compound  space group  case  observed  functional  calculated band gap [eV]
TlAsO2  C2/c  -  -  HSE06+D3  2.47
EuIn2  P-3m1  -  -  PBE  0.00
RbV2O4  I4/mmm  -  -  r²SCAN  0.00
Rb3K2I5  C2/m  -  -  HSE06  4.63
MnCuP  P4/nmm  -  -  r²SCAN  0.33
GeSi2O6  C2/c  -  -  HSE06  6.81
TlAlSi2Te6  P1  -  -  DD-r²SCANH with spin-orbit coupling  2.05
La3CuO6  C2/m  non-spin-polarized  -  r²SCAN+U  1.32
TlBiF4  Pmc21  -  -  optB86b-vdW  3.97
SrCdSiS4  Ama2  -  band gap 3.61 eV (orthorhombic layered, powder, UV-vis-NIR diffuse reflectance)  HSE06  3.81
cadmium carbonate (CdCO3)  R32  -  -  an optimally tuned hybrid with spin-orbit coupling  6.07
Ba2CuO2Cl  P63mc  -  -  HSE06  4.00
Cs4Ti2S7  C2  -  -  HSE06  2.31
Li7Si2O6(AsO4)  P21  -  -  r²SCAN  5.46
SrMn2OF4  I41/a  -  -  r²SCAN+U  2.39
Li3La3Tl2In  P-6  -  -  r²SCAN  0.00